Calculated properties

Formula & Symmetry & Method & Mean atomic volume [Å³ per atom] & lab value \\
\hline
AlYLiSi$_2$ & Imm2 & PET-OMat-S (machine-learned potential) & 19.2 & - \\
Hg$_5$CdS$_6$ & P31m & PBE & 26.8 & - \\
Si$_2$GeO$_6$ & C222 & PBE+D3 & 14.7 & - \\
Al$_4$ZnMgS$_8$ & F$\bar{4}$3m & MACE-MPA-0 (machine-learned potential) & 18.7 & - \\
Al$_4$P$_3$As & I2$_1$2$_1$2$_1$ & PET-MAD-S 1.6+D3(BJ) (machine-learned potential) & 20.8 & - \\
LiBiSb$_7$InTe$_{14}$ & Pm & MACE-MPA-0+D3(BJ) (machine-learned potential) & 31.0 & - \\
CsKAgInCl6 & F-43m & PBEsol & 27.4 & - \\
In$_3$AlP$_4$ & P$\bar{4}$3m & r²SCAN & 24.3 & - \\
Mo$_3$W & R$\bar{3}$m & PET-OMat-S (machine-learned potential) & 15.9 & - \\
RbKSn2O3 & R-3m & SCAN & 22.1 & - \\
TaZrC$_2$ & R$\bar{3}$m & PBE & 12.0 & - \\
ZnAsS & Pnma & r²SCAN & 22.6 & - \\
GeSi$_7$ & Cmm2 & PET-OMat-S (machine-learned potential) & 21.9 & - \\
InAlSbBi & R3m & PBE & 34.6 & - \\
Ti$_2$ZrHfSi$_8$ & Cm & PBEsol & 15.0 & - \\
β-Sn-type indium monoantimonide & - & PW91 & 28.9 & InSb (F-43m): volume = 33.85 Å³/atom (diffraction) \\
Zr3SnO8 & I-42m & PBE & 11.7 & - \\
In$_2$PSb & P3m1 & PBE & 31.3 & - \\
Ag12AlSiSb2 & Fmm2 & PBE & 18.7 & - \\
ZnMg$_2$O$_3$ & Immm & PW91 & 9.9 & - \\
hexagonal cadmium(II) telluride & - & PBEsol & 34.2 & CdTe (F-43m): volume = 34.01 Å³/atom (diffraction) \\
AlIn$_2$N$_3$ & Cmc2$_1$ & PBE & 13.9 & - \\
Cu$_3$Co & Fm$\bar{3}$m & PET-OMat-S (machine-learned potential) & 11.6 & - \\
NiTiGe$_2$ & Pmn2$_1$ & PET-OMat-S (machine-learned potential) & 15.0 & - \\
Mg$_3$CaF$_8$ & Pm$\bar{3}$m & PBEsol & 10.9 & - \\
Co$_2$NiSi$_6$ & Immm & PET-MAD-S 1.6 (machine-learned potential) & 12.6 & - \\
carborundum & P6$_3$/mmc & non-SCC DFTB (tight binding) & 11.5 & SiC (R3m): volume = 10.36 Å³/atom (diffraction) \\
NbW6 & C2/m & PBE & 16.3 & - \\
Sn$_8$PtPd & C222 & r²SCAN & 24.1 & - \\
AlGaTi$_2$ & Pmmm & PET-MAD-S 1.6 (machine-learned potential) & 15.8 & - \\
Al$_2$GaInSc$_4$O$_{12}$ & R3 & PBE & 11.0 & - \\
LaPd2Al2 & P4/nmm & PET-OMAD-S (machine-learned potential) & 19.2 & - \\